DFT results

Co2Pt5Ni5 (space group C2/m) was studied in HSE06 hybrid DFT (remark: doubtful: it includes the strain energy of another functional's geometry), where its enthalpy of formation equals -0.3 eV/atom.
Within HSE06 hybrid DFT, Ni₈Zn (space group #139) is found to have an enthalpy of formation of -0.1 eV/atom.
Within optPBE-vdW, Ru4PtNi (space group Cm) (Cm order with 38% unlike pairs) (remark: doubtful: it includes the strain energy of another functional's geometry) is found to have a ΔE vs. Amm2 order of 8.382 meV/atom.
chalcopyrite cadmium tin phosphide was studied in DFT (PBEsol), where its average electron effective mass equals 0.04 m0. When it is measured, the electron mass is 0.036 m_e (chalcopyrite, 300 K).
Zr₆CrAs₂ (space group #189) (under 5 GPa) was studied in DFT (PBEsol), where its atomic volume equals 18 Å^3/atom.
Al₅P₂As₃ (space group #119) (under 2 GPa) was studied in HSE06 hybrid DFT, where its unit-cell parameter a equals 3.925 Å, its unit cell dimension c equals 27.73 Å, its ρ equals 3.277 g cm⁻³, its mean nearest-neighbour distance equals 2.398 Å, its min. Al–1NN distance equals 2.369 Å and its distance from Al to its farthest first-shell neighbor equals 2.426 Å.
Within r2SCAN meta-GGA, HgZn₃Se₃Te (space group #156) is found to have a unit-cell parameter a of 4.138 Å, a unit cell dimension c of 13.85 Å, a ρ of 6.154 g cm⁻³ and a mean nearest-neighbour distance of 2.515 Å.
Within TPSS, HfTa₃V₄ (space group #123) is found to have a density of states within about 0.2 eV of the Fermi energy of 1.819 states/eV per atom.
hexagonal Mg₂Ni was studied in DFT (PBEsol), where its atomic volume equals 17 Å^3/atom. In experiments on Mg2Ni (P6222), the volume is 17.25 Å³/atom (diffraction).
MnFe₂Co₄Ni₂ (space group #156) (constrained to the MnFe₂Co₄Pd₂ lattice) was studied in rVV10, where its density of states within about 0.2 eV of the Fermi energy equals 1.397 states/eV per atom, its spin polarisation near the Fermi level equals -43.86 % and its max. atomic spin moment ms equals 2.586 Bohr magnetons.
MgZn3Se2Te2 (space group Cmm2) was studied in r2SCAN meta-GGA, where its hole eff. mass (directional harmonic avg.) equals 0.308 m0 and its median energy of optical excitations equals 5.416 eV.
Within HSE06 hybrid DFT, Ba2ZrS2Te2 (space group I4/mmm) (+3% uniaxial strain along [001]) is found to have an atomic volume of 32 Å^3/atom.
iron antimonate (space group #109) was studied in MVS, where its max. atomic spin moment ms equals 4.131 Bohr magnetons.
Sc3Cu4 (space group I4/mmm) was studied in SevenNet-0 (machine-learned potential) (remark: without LO-TO splitting), where its highest Γ-point phonon frequency equals 267 cm⁻¹.
Within TASK, Lu₂Ni₄InSi₃ (space group #115) is found to have a reflectivity at 589 nm of 46.19 %, a real refractive index (589 nm) of 1.952, a real refractive index (193 nm) of 1.951 and an extinction coefficient κ (λ = 193 nm) of 1.858.
Within r2SCAN meta-GGA, Pt₇Pd (space group #225) (under 12 GPa) is found to have a density of states within about 0.2 eV of the Fermi energy of 1.709 states/eV per atom.
Within r2SCAN meta-GGA, SrNiPb₃ (space group #107) is found to have a calculated band gap Eg of 0.0 eV.
Within DFT (PBEsol), Mg₂Au₃Ag₄ (space group #12) (under 10 GPa) is found to have a density of states within about 0.2 eV of the Fermi energy of 0.227 states/eV per atom.
C₂₈H₁₄S₂ (space group #2) was studied in PBEsol+D3(BJ) (remark: doubtful), where its average electron effective mass equals 8.58 m0.
hafnium silicate (space group #141) (uniaxially strained by +1% along [001]) was studied in GAM (remark: doubtful), where its average electron effective mass equals 3.68 m0.
Within vdW-DF2, palladium(II) selenide (space group #186) is found to have an enthalpy of formation of -0.1 eV/atom.
copper cadmium tin selenide (space group #42) was studied in HSE06 hybrid DFT, where its calculated band gap Eg equals 0.6 eV. Experiment gives Cu2CdSnSe4 (stannite, I-42m) a band gap of 0.94 eV (300 K, direct, average or recommended value).
Within DFT (PBEsol), LuRhH₆ (space group #166) is found to have a calculated smallest direct gap of 1.724 eV.
MgHg₂ZnTe₄ (space group #156) was studied in HSE06 hybrid DFT, where its calculated band gap Eg equals 0.9 eV.
Within MS-PBEl, MnCo₇ (space group #187) (remark: doubtful: it includes the strain energy of another functional's geometry) is found to have an enthalpy of formation of 0.1 eV/atom.
Within rVV10, C6Cl2N2S4 (space group P21/c) (-1.2% biaxial strain in the (001) plane) is found to have an atomic volume of 16 Å^3/atom. Experimentally, unstrained C6Cl2N2S4 (P21/c) has a volume of 16.90 Å³/atom (293 K, diffraction).
Within DFT (PBEsol), Al₃GaN₄ (space group #221) is found to have a calculated band gap Eg of 1.8 eV. As measured, Al0.75Ga0.25N (alloy, wurtzite, P63mc) has a band gap of 5.25 eV (film, 300 K, deep-UV photoluminescence).
Within HSE06+D3, As2S3 (space group P-1) (-1% biaxial strain in the (001) plane) is found to have a calculated band gap Eg of 2.8 eV. In experiments on unstrained As2S3 (amorphous), the optical gap is 2.3 eV (approximate one-photon absorption edge).
MgSn2S2Se (space group I4mm) (on the lattice of MgPb2S2Se) was studied in r2SCAN meta-GGA, where its mean nearest-neighbour distance equals 2.577 Å and its ⟨d⟩ from the Sn site to its 6 NNs equals 3.004 Å.
SrCu2Se4 (space group I41/a) was studied in r2SCAN meta-GGA, where its atomic volume equals 24 Å^3/atom.
L11 silver antimony telluride was studied in DFT (PBEsol), where its atomic volume equals 27 Å^3/atom. As measured, AgSbTe2 (P4/mmm) has a volume of 27.91 Å³/atom (293 K, diffraction).
C₁₄H₁₄NiO₁₆ (space group #2) was studied in r2SCAN meta-GGA (remark: doubtful), where its hole eff. mass (directional harmonic avg.) equals 8.033 m0.